Calculated properties

r2SCAN+rVV10 run on Ac2PdSb2Te2 [P4mm] finished: magnetic moment per atom = 0.00 μ_B/atom
DFT (r2SCAN) run on cubic Mg3P2 finished: calculated Kane energy EP of the lowest direct interband transition = 0.00 eV
DFT-PBEsol run on layered LiTiO2 finished: mean atomic volume = 8.8 A^3/atom
hybrid DFT (HSE06) run on Ca3Mg3Ge2S8 [R3m] finished: calculated band gap = 1.23 eV
hybrid DFT (HSE06) run on SrSnTeO6 [P312] finished: calculated Eg^dir = 4.82 eV, density ρ = 5.44 g/cm3, E_compound − E_competing phases = -35 meV/atom
anisotropic Eliashberg theory in PBEsol run on PtThSe [P4/nmm] finished: superconducting critical temperature Tc (anisotropic Migdal–Eliashberg) = 0.0 K
DFT (r2SCAN) run on SrO [P-6m2] (remark: without LO-TO splitting) finished: highest phonon wavenumber at q = 0 (without LO–TO splitting) = 252 cm-1; vs experimental value: SrO (Fm-3m): highest zone-centre phonon 224.2 cm⁻¹ (TO mode)
r2SCAN, of the electrons alone, at long wavelengths run on K4Sr2As2O [I4/mmm] finished: Δn = 0.131, real part of the refractive index = 2.382
DFT (r2SCAN) run on Mg3AuGa2Al3 [P-62m] finished: E_f = -0.28 eV per atom
DFT (r2SCAN) run on TiGa3 [I4/mmm] finished: smallest principal value of the phonon-limited resistivity tensor at 300 K = 10.32 μΩ cm, ratio of the resistivity along the least conductive direction to that along the most conductive = 2.46, phonon-limited resistivity at 77 K from the Ziman formula (r2SCAN) = 1.64 μΩ cm, r2SCAN relative temperature coefficient of the electron-phonon resistivity, d(ln ρ)/dT, at 300 K = 0.375 % per K, Drude mean free time of electrons at 300 K from the r2SCAN functional = 20.4 fs, r2SCAN plasma frequency = 4.31 eV
r2SCAN+rVV10 run on BaMnSi [P4/nmm] finished: magnetic moment per atom = 0.00 μ_B/atom
r2SCAN+rVV10 run on Li2BiCuCl6 [R3] (remark: without LO-TO splitting) finished: highest phonon wavenumber at q = 0 (without LO–TO splitting) = 274 cm-1
hybrid DFT (HSE06) run on Th7O12Se2 [P-6], no spin finished: calculated Eg^dir = 2.97 eV, density ρ = 10.40 g/cm3
DFT (LDA) run on BeVO2(PO4) [P1] finished: mean atomic volume = 12.1 A^3/atom
DFT (r2SCAN) run on antifluorite Na2Se finished: E_f = -1.27 eV per atom; vs experimental value: formation enthalpy -341.4 kJ/mol (298 K)
r2SCAN+rVV10 run on SiO2 [I-4m2] finished: mean atomic volume = 15.5 A^3/atom; vs experimental value: SiO2 (P3221): volume 12.57 Å³/atom (diffraction)
DFT (r2SCAN) run on TlBH4 [P4/nmm] finished: mean atomic volume = 11.9 A^3/atom
r2SCAN+rVV10 run on ZrO2 [P2_1/m] finished: pressure dependence of the mean index of refraction d⟨n⟩/dP = 1.59 10⁻³ per GPa, maximum stress-optic constant C = 14.5 per TPa, maximum acousto-optical figure of merit n⁶p²/(ρv³) for longitudinal sound waves = 1.04 10⁻¹⁵ s³/kg, highest value of the Brillouin figure n⁷p²/(ρv) = 75.4 10⁻⁹ m² s/kg
r2SCAN with the coupling to phonons run on Pd3Hg [I4/mmm] finished: r2SCAN Sommerfeld coefficient = 6.42 mJ/(mol K²)
DFT (r2SCAN) run on ZrNbB4 [P6/mmm] finished: density ρ = 6.47 g/cm3, E_compound − E_competing phases = -5 meV/atom, E_coh = 7.06 eV per atom, DOS at EF = 0.23 per eV per atom
r2SCAN+rVV10 run on SrSbS2F [P2_1/m] finished: calculated band gap = 0.55 eV
DFT (r2SCAN) run on Ti5MoCuGe [Pmm2] finished: calculated band gap = 0.00 eV
DFT (r2SCAN) run on PtCu3 [Pm-3m] finished: width of the photon-energy range with indefinite permittivity = 0.00 eV, CIELAB chroma = 5, lightness in CIE L*a*b* colour space = 83, CIELAB a* = 1, b* component in CIE L*a*b* color space = 5, lowest of the three principal plasma energies = 6.82 eV
r2SCAN+rVV10 run on TlPd2Se3 [P-3m1] finished: calculated band gap = 0.00 eV